{"compound": "ordered GaP0.5As0.375Sb0.125", "space_group": "P3m1", "method": "PET-MAD-S 1.6+D3(BJ) (machine-learned potential)", "shear modulus (Hill average) [GPa]": 42.81, "Young's modulus (Hill average) [GPa]": 106.9, "elastic constant C11 [GPa]": 131.2, "elastic constant C12 [GPa]": 46.80, "elastic constant C13 [GPa]": 30.36, "elastic constant C33 [GPa]": 161.3}
{"compound": "K2CsBr3", "space_group": "I4/mmm", "method": "DFT (PBEsol)", "shear modulus (Hill average) [GPa]": 6.73, "Young's modulus (Hill average) [GPa]": 17.36, "energy relative to the P-3m1 structure [meV/atom]": 17.03, "Poisson's ratio (Hill average)": 0.291, "longitudinal speed of sound in a polycrystal [km/s]": 2.691}
{"compound": "La6As2PSb3", "space_group": "C2/m", "method": "PET-MAD-S 1.6 (machine-learned potential)", "shear modulus (Hill average) [GPa]": 36.81, "Young's modulus (Hill average) [GPa]": 89.88, "highest zone-centre vibration of the computed cell [cm⁻¹]": 195.7, "energy of mixing from La2AsSb and La2PSb in the R-3m structure [meV/atom]": 0.414, "Poisson's ratio (Hill average)": 0.221, "longitudinal speed of sound in a polycrystal [km/s]": 4.132}
{"compound": "LiNi4Sb", "space_group": "C2/m", "method": "MACE-MPA-0 (machine-learned potential)", "shear modulus (Hill average) [GPa]": 59.28, "Young's modulus (Hill average) [GPa]": 155.8, "Poisson's ratio (Hill average)": 0.315, "longitudinal speed of sound in a polycrystal [km/s]": 5.187, "transverse speed of sound in a polycrystal [km/s]": 2.698, "elastic Debye temperature [K]": 388.8}
{"compound": "ordered ZrSi0.5Ge0.5O4", "space_group": "I-4m2", "method": "DFT (PBEsol)", "shear modulus (Hill average) [GPa]": 91.96, "Young's modulus (Hill average) [GPa]": 241.1, "highest zone-centre vibration of the computed cell [cm⁻¹]": 960.5, "energy of mixing from ZrSiO4 and ZrGeO4 in the I41/amd structure [meV/atom]": 6.253, "Poisson's ratio (Hill average)": 0.311, "longitudinal speed of sound in a polycrystal [km/s]": 8.168}
{"compound": "InScO3", "space_group": "R-3", "method": "DFT (PBEsol)", "shear modulus (Hill average) [GPa]": 72.28, "Young's modulus (Hill average) [GPa]": 190.8, "elastic constant C11 [GPa]": 300.7, "elastic constant C12 [GPa]": 156.5, "elastic constant C13 [GPa]": 116.7}
{"compound": "InGa3Ge4O14", "space_group": "R-3m", "method": "MACE-MPA-0 (machine-learned potential)", "shear modulus (Hill average) [GPa]": 49.69, "Young's modulus (Hill average) [GPa]": 136.3, "highest zone-centre vibration of the computed cell [cm⁻¹]": 828.8, "Poisson's ratio (Hill average)": 0.372, "longitudinal speed of sound in a polycrystal [km/s]": 6.266, "transverse speed of sound in a polycrystal [km/s]": 2.829}
{"compound": "V3Ti", "space_group": "P4/nmm", "method": "PET-MAD-S 1.6 (machine-learned potential)", "shear modulus (Hill average) [GPa]": 23.33, "Young's modulus (Hill average) [GPa]": 65.48, "elastic constant C11 [GPa]": 180.4, "elastic constant C12 [GPa]": 80.09, "elastic constant C13 [GPa]": 84.15, "elastic constant C33 [GPa]": 161.7}
{"compound": "Al2GaNiAg2Ti3", "space_group": "Amm2", "method": "SevenNet-0 (machine-learned potential)", "remark": "doubtful: it relaxed to a cell whose proportions differ from the given one's by over 8%", "shear modulus (Hill average) [GPa]": 26.38, "Young's modulus (Hill average) [GPa]": 73.69, "Poisson's ratio (Hill average)": 0.397, "longitudinal speed of sound in a polycrystal [km/s]": 4.925, "transverse speed of sound in a polycrystal [km/s]": 2.036, "elastic Debye temperature [K]": 273.9}
{"compound": "Zr3C", "space_group": "R-3c", "method": "MACE-MPA-0 (machine-learned potential)", "shear modulus (Hill average) [GPa]": 42.56, "Young's modulus (Hill average) [GPa]": 114.4, "elastic constant C11 [GPa]": 175.2, "elastic constant C12 [GPa]": 92.02, "elastic constant C13 [GPa]": 91.39, "elastic constant C33 [GPa]": 202.7}
{"compound": "PbCaSr2Te4", "space_group": "P2/m", "method": "MACE-MPA-0 (machine-learned potential)", "shear modulus (Hill average) [GPa]": 22.13, "Young's modulus (Hill average) [GPa]": 55.02, "Poisson's ratio (Hill average)": 0.243, "longitudinal speed of sound in a polycrystal [km/s]": 3.486, "transverse speed of sound in a polycrystal [km/s]": 2.031, "elastic Debye temperature [K]": 203.0}
{"compound": "GaInS2", "space_group": "R3m", "method": "PET-OMAD-S (machine-learned potential)", "shear modulus (Hill average) [GPa]": 24.09, "Young's modulus (Hill average) [GPa]": 62.12, "elastic constant C11 [GPa]": 84.64, "elastic constant C12 [GPa]": 39.50, "elastic constant C13 [GPa]": 25.62, "elastic constant C33 [GPa]": 91.41}
{"compound": "Ir7Nb", "space_group": "Fm-3m", "method": "MACE-MPA-0 (machine-learned potential)", "shear modulus (Hill average) [GPa]": 197.7, "Young's modulus (Hill average) [GPa]": 508.1, "elastic constant C11 [GPa]": 613.7, "elastic constant C12 [GPa]": 284.7, "elastic constant C44 [GPa]": 223.5, "Poisson's ratio (Hill average)": 0.285}
{"compound": "ordered In0.2Al0.8P0.4Sb0.6", "space_group": "Cm", "method": "PET-OMat-S (machine-learned potential)", "shear modulus (Hill average) [GPa]": 30.40, "Young's modulus (Hill average) [GPa]": 77.10, "highest zone-centre vibration of the computed cell [cm⁻¹]": 391.7, "Poisson's ratio (Hill average)": 0.268, "Vickers hardness (empirical estimate) [GPa]": 4.591, "longitudinal speed of sound in a polycrystal [km/s]": 4.893}
{"compound": "WZn2CuAs4", "space_group": "I-42m", "method": "MACE-MPA-0 (machine-learned potential)", "shear modulus (Hill average) [GPa]": 12.51, "Young's modulus (Hill average) [GPa]": 35.31, "elastic constant C11 [GPa]": 84.10, "elastic constant C12 [GPa]": 63.13, "elastic constant C13 [GPa]": 57.77, "elastic constant C33 [GPa]": 74.27}
{"compound": "Co6TiZr2Sc3", "space_group": "Cmmm", "method": "PET-OMat-S (machine-learned potential)", "shear modulus (Hill average) [GPa]": 52.66, "Young's modulus (Hill average) [GPa]": 138.0, "highest zone-centre vibration of the computed cell [cm⁻¹]": 281.4, "energy of mixing from ScTiCo2 and ScZrCo2 in the P4/mmm structure [meV/atom]": 9.722, "Poisson's ratio (Hill average)": 0.310, "longitudinal speed of sound in a polycrystal [km/s]": 5.438}
{"compound": "Al5GaN5P", "space_group": "R3", "method": "PET-OMAD-S (machine-learned potential)", "shear modulus (Hill average) [GPa]": 89.36, "Young's modulus (Hill average) [GPa]": 226.3, "elastic constant C11 [GPa]": 297.5, "elastic constant C12 [GPa]": 117.1, "elastic constant C13 [GPa]": 81.29, "elastic constant C33 [GPa]": 299.8}
{"compound": "Rh3Ir5", "space_group": "P4/mmm", "method": "SevenNet-l3i5 (machine-learned potential)", "shear modulus (Hill average) [GPa]": 105.3, "Young's modulus (Hill average) [GPa]": 282.6, "elastic constant C11 [GPa]": 462.5, "elastic constant C12 [GPa]": 173.9, "elastic constant C13 [GPa]": 255.0, "elastic constant C33 [GPa]": 390.4}
{"compound": "NbMoCN", "space_group": "P21/m", "method": "PET-OMat-S (machine-learned potential)", "shear modulus (Hill average) [GPa]": 127.3, "Young's modulus (Hill average) [GPa]": 327.4, "Poisson's ratio (Hill average)": 0.286, "longitudinal speed of sound in a polycrystal [km/s]": 7.193, "transverse speed of sound in a polycrystal [km/s]": 3.937, "elastic Debye temperature [K]": 590.1}
{"compound": "B2SiGe3P2", "space_group": "C2", "method": "MACE-MPA-0 (machine-learned potential)", "shear modulus (Hill average) [GPa]": 48.48, "Young's modulus (Hill average) [GPa]": 127.4, "highest zone-centre vibration of the computed cell [cm⁻¹]": 493.1, "energy of mixing from BSi2P and BGe2P in the I-42d structure [meV/atom]": -4.608, "Poisson's ratio (Hill average)": 0.314, "Vickers hardness (empirical estimate) [GPa]": 7.321}
{"compound": "LiKS", "space_group": "P-6m2", "method": "SevenNet-0 (machine-learned potential)", "shear modulus (Hill average) [GPa]": 17.13, "Young's modulus (Hill average) [GPa]": 41.99, "elastic constant C11 [GPa]": 59.24, "elastic constant C12 [GPa]": 18.59, "elastic constant C13 [GPa]": 5.95, "elastic constant C33 [GPa]": 52.64}
{"compound": "barium molybdate", "space_group": "Cmcm", "method": "PET-OMat-S (machine-learned potential)", "shear modulus (Hill average) [GPa]": 11.89, "Young's modulus (Hill average) [GPa]": 32.08, "Poisson's ratio (Hill average)": 0.348, "longitudinal speed of sound in a polycrystal [km/s]": 3.524, "transverse speed of sound in a polycrystal [km/s]": 1.699, "elastic Debye temperature [K]": 209.6, "experimental value": "BaMoO4 (I41/a): Debye temperature = 295 K (calorimetric, relaxation calorimetry at very low temperatures)"}
{"compound": "Hg2ZnMg3O6", "space_group": "Pm", "method": "DFT (PBEsol)", "shear modulus (Hill average) [GPa]": 29.91, "Young's modulus (Hill average) [GPa]": 83.16, "highest zone-centre vibration of the computed cell [cm⁻¹]": 686.3, "energy of mixing from Zn2HgO3 and Mg2HgO3 in the R-3m structure [meV/atom]": -1.788, "Poisson's ratio (Hill average)": 0.390, "longitudinal speed of sound in a polycrystal [km/s]": 4.727}
{"compound": "Cd8S6TeSe", "space_group": "Pm", "method": "MACE-MPA-0 (machine-learned potential)", "shear modulus (Hill average) [GPa]": 14.32, "Young's modulus (Hill average) [GPa]": 38.92, "Poisson's ratio (Hill average)": 0.359, "longitudinal speed of sound in a polycrystal [km/s]": 3.672, "transverse speed of sound in a polycrystal [km/s]": 1.722, "elastic Debye temperature [K]": 190.3}
{"compound": "ordered Zr2Ge0.5Si0.5", "space_group": "I422", "method": "PET-MAD-S 1.6 (machine-learned potential)", "shear modulus (Hill average) [GPa]": 69.85, "Young's modulus (Hill average) [GPa]": 173.3, "elastic constant C11 [GPa]": 191.2, "elastic constant C12 [GPa]": 72.24, "elastic constant C13 [GPa]": 70.51, "elastic constant C33 [GPa]": 193.4}
{"compound": "CdNa2Se2", "space_group": "P3m1", "method": "PET-OMAD-S (machine-learned potential)", "shear modulus (Hill average) [GPa]": 14.05, "Young's modulus (Hill average) [GPa]": 36.16, "elastic constant C11 [GPa]": 55.11, "elastic constant C12 [GPa]": 26.90, "elastic constant C13 [GPa]": 16.84, "elastic constant C33 [GPa]": 34.49}
{"compound": "La3ZnCdSn2", "space_group": "Imm2", "method": "MACE-MPA-0 (machine-learned potential)", "shear modulus (Hill average) [GPa]": 22.19, "Young's modulus (Hill average) [GPa]": 57.63, "highest zone-centre vibration of the computed cell [cm⁻¹]": 188.5, "Poisson's ratio (Hill average)": 0.298, "longitudinal speed of sound in a polycrystal [km/s]": 3.428, "transverse speed of sound in a polycrystal [km/s]": 1.837}
{"compound": "PdSrSi3", "space_group": "I4mm", "method": "PET-OMAD-S (machine-learned potential)", "shear modulus (Hill average) [GPa]": 42.79, "Young's modulus (Hill average) [GPa]": 110.8, "elastic constant C11 [GPa]": 129.7, "elastic constant C12 [GPa]": 72.58, "elastic constant C13 [GPa]": 64.70, "elastic constant C33 [GPa]": 143.6}
{"compound": "Ta2AsPO10", "space_group": "P-4m2", "method": "DFT (PBEsol)", "shear modulus (Hill average) [GPa]": 67.87, "Young's modulus (Hill average) [GPa]": 175.4, "highest zone-centre vibration of the computed cell [cm⁻¹]": 1068, "Poisson's ratio (Hill average)": 0.292, "longitudinal speed of sound in a polycrystal [km/s]": 6.187, "transverse speed of sound in a polycrystal [km/s]": 3.351}
{"compound": "CaIrO3-type magnesium metasilicate", "method": "PET-OMAD-S (machine-learned potential)", "shear modulus (Hill average) [GPa]": 119.9, "Young's modulus (Hill average) [GPa]": 302.2, "Poisson's ratio (Hill average)": 0.261, "longitudinal speed of sound in a polycrystal [km/s]": 9.537, "transverse speed of sound in a polycrystal [km/s]": 5.426, "elastic Debye temperature [K]": 890.9, "experimental value": "MgSiO3 (Pbca): Poisson's ratio = 0.215 (295 K, Voigt-Reuss-Hill average of measured elastic constants); MgSiO3 (bridgmanite, Pnma): shear modulus = 184.2 GPa; MgSiO3 (enstatite, Pbca): Debye temperature = 731 K (298 K, from elastic constants, from room-temperature elastic moduli); MgSiO3 (perovskite, Pnma): longitudinal speed of sound = 10.94 km/s (298 K), transverse speed of sound = 6.69 km/s (298 K, isotropic average); MgSiO3 (phase not stated): Young's modulus = 90 GPa (ceramic)"}
{"compound": "CuPtMg2", "space_group": "Fm-3m", "method": "PET-MAD-S 1.6 (machine-learned potential)", "shear modulus (Hill average) [GPa]": 27.21, "Young's modulus (Hill average) [GPa]": 74.49, "elastic constant C11 [GPa]": 166.1, "elastic constant C12 [GPa]": 25.70, "elastic constant C13 [GPa]": 91.17, "elastic constant C33 [GPa]": 101.4}
{"compound": "BiLiTe2", "space_group": "R-3m", "method": "DFT (PBEsol)", "shear modulus (Hill average) [GPa]": 20.73, "Young's modulus (Hill average) [GPa]": 51.84, "elastic constant C11 [GPa]": 66.97, "elastic constant C12 [GPa]": 20.23, "elastic constant C13 [GPa]": 22.13}